r2SCAN+D3(BJ) run on orthorhombic La2Ag3Cu3Al4 in Amm2, no. 38 finished: DOS near EF (about ±0.4 eV) = 0.424 states/eV per atom
GGA-PBE run on α-Ti finished: single-crystal elastic constant C13 = 75.47 GPa, single-crystal elastic constant C33 = 189.0 GPa, single-crystal elastic constant C44 = 43.33 GPa, Poisson's ratio νH in the Hill approximation = 0.320, polycrystalline longitudinal elastic wave velocity vl = 6.128 km/s, isotropic aggregate VS = 3.150 km/s; vs measured: C13 69 GPa (hcp alpha, single crystal, ultrasonic), C33 180.7 GPa (single crystal), C44 47 GPa (hexagonal, single crystal, 298 K), Poisson's ratio 0.34 (hcp), longitudinal speed of sound 6260 m/s (hcp), transverse speed of sound 3.165 km/s (polycrystal, 298 K, ultrasonic)
WC run on hexagonal ordered Ge0.5Si0.5O2 in P6_3, no. 173, at 3 GPa finished: directionally averaged hole effective mass (harmonic mean) = 2.042 m₀
GGA-PBEsol run on CaAgCoAs2 in I-4m2, -2.25% biaxial strain in the (110) plane (remark: not the ground state) finished: volume = 17.9 Å^3/atom